Within PET-OMAD-S (machine-learned potential), Cu₂Ga₄P₂SeS₃ (C2) is found to have a G_VRH of 35.86 GPa, a polycrystalline Young's modulus (Hill) of 93.42 GPa, a highest zone-center phonon frequency of the computed cell of 368.6 1/cm, a mixing energy relative to CuGa₂PSe₂ and CuGa₂PS₂ in the I4̄m2 structure of 0.528 meV/atom, a VRH Poisson's ratio of 0.303 and a longitudinal sound speed in the polycrystalline material of 5.253 km/s.

Ta substituting for Mo in Nb₂Mo₂O₁₁ (R3̄m) (1/4 substitution) was studied in rVV10, where its net μ_spin per cell equals 1 μ_B and its maximum local spin moment equals 0.348 μ_B.

In experiments on BiNbO4 (P-1), the optical gap is 3.36 eV (at an unstated temperature, by diffuse reflectance, on a polycrystal). Within hybrid DFT (HSE06), Si substituting for O (site 6 of 8) in triclinic BiNbO₄ (1/16 substitution) is found to have a calculated maximum gap around the Fermi energy of 1.555 eV and a calculated electronic gap between occupied and empty levels of 1.555 eV.

Within DFT-PBEsol, a MnCoGe(101̄0) slab (P6₃/mmc) (7.0 Å thick) is found to have an average DOS within approximately ±0.2 eV of the Fermi level of 0.831 states/eV per atom, a spin polarization P close to the Fermi level of -18.61 % and a maximum local spin moment of 2.641 μ_B.

A (001) film of Ag₈Zn₂Ga (around 12 Å in thickness, indices relative to the ordered structure's axes, outermost Ag exchanged for Mg) was studied in hybrid DFT (HSE06), where its average DOS within approximately ±0.2 eV of the Fermi level equals 0.240 states/eV per atom.

A neutral Sc-on-Al antisite defect (6-fold site) in Sc₃CoAl₅ (Amm2) (36-atom host supercell) was studied in DFT (r2SCAN), where its mean outward relaxation of the nearest neighbours around the defect equals 0.081 Å and its maximum displacement of a host atom from its unrelaxed position equals 0.154 Å.

Bi substituting for Nb (site 1 of 2) in Nb2WMoS8 (Pm) (1 in 4) was studied in GFN1-xTB (tight binding) (remark: doubtful: it relaxed to a cell whose proportions differ from the given one's by over 8%), where its average DOS within approximately ±0.4 eV of the Fermi level equals 0.617 states/eV per atom.

Within r2SCAN+D3(BJ), a sheet of TiMoSe4 (Cm) (1 layer) is found to have an avg. NN distance rNN of 2.531 Å, a separation of the outermost nuclei along the surface normal of 3.313 Å, a lattice parameter a of 3.361 Å and a length of lattice vector b of 5.910 Å.